tarapacaite (K2CrO4): calculated and measured properties

### Bulk modulus
| source | value | notes |
|---|---|---|
| expt. | 26 GPa | - |
| r²SCAN+rVV10 | 34 GPa | calculated |

### Formation energy
| source | value | notes |
|---|---|---|
| expt. | -1404 kJ/mol, or -2.079 eV/atom | formation enthalpy, 298 K |
| vdW-DF3-opt2 | -2.193 eV/atom | calculated |
| revTPSS | -1.975 eV/atom | calculated |
| PBE | -2.045 eV/atom | calculated |
| r²SCAN+D4 | -2.169 eV/atom | calculated |
| optB86b-vdW | -2.187 eV/atom | calculated |
| PBE0 | -1.858 eV/atom | calculated |
| MS2 | -2.023 eV/atom | calculated |
| PBEsol | -2.064 eV/atom | calculated |
| revPBE+D3 | -2.022 eV/atom | calculated |
| r²SCAN | -2.149 eV/atom | calculated |
| vdW-DF-cx | -2.122 eV/atom | calculated |
| BEEF-vdW | -2.095 eV/atom | calculated |
| HSE06 | -1.85 eV/atom | calculated |
| HSE06+D3 | -1.917 eV/atom | calculated |

### Density
| source | value | notes |
|---|---|---|
| expt. | 2.732 g/cm³ | - |
| r²SCAN+rVV10 | 2.88 g/cm³ | calculated |
| r²SCAN | 2.79 g/cm³ | calculated |

### Volume
| source | value | notes |
|---|---|---|
| expt. | 16.84 Å³/atom | diffraction |
| optB86b-vdW | 16.43 Å³/atom | calculated |
| PBE0 | 17.15 Å³/atom | calculated |
| vdW-DF3-opt2 | 16.28 Å³/atom | calculated |
| r²SCAN0 | 16.32 Å³/atom | calculated |
| PBE | 17.64 Å³/atom | calculated |
| r²SCAN+D3 | 16.13 Å³/atom | calculated |
| SCAN | 16.23 Å³/atom | calculated |
| LDA | 15.1 Å³/atom | calculated |
| HSE06 | 17.19 Å³/atom | calculated |
| rev-vdW-DF2 | 16.57 Å³/atom | calculated |
| AM05 | 17.26 Å³/atom | calculated |
| r²SCAN | 16.52 Å³/atom | calculated |
| PBEsol | 16.46 Å³/atom | calculated |
| rVV10 | 16.5 Å³/atom | calculated |

### Static dielectric constant
| source | value | notes |
|---|---|---|
| expt. | 7.3 | 298 K, at 60 MHz |
| PBE+D3 | 7.86 | calculated |
| HSE06+D3 | 6.94 | calculated |
| r²SCAN | 7.14 | calculated |
| r²SCAN+D3 | 6.72 | calculated |
| r²SCAN+D4 | 6.91 | calculated |
| PBE0 | 8.76 | calculated |
| PBEsol | 8.42 | calculated |
| revPBE+D3 | 7.83 | calculated |
| HSEsol | 7.93 | calculated |
| LDA | 7.18 | calculated |
| r²SCAN+rVV10 | 6.5 | calculated |
| r²SCANh | 7.07 | calculated |
| r²SCAN0 | 7.01 | calculated |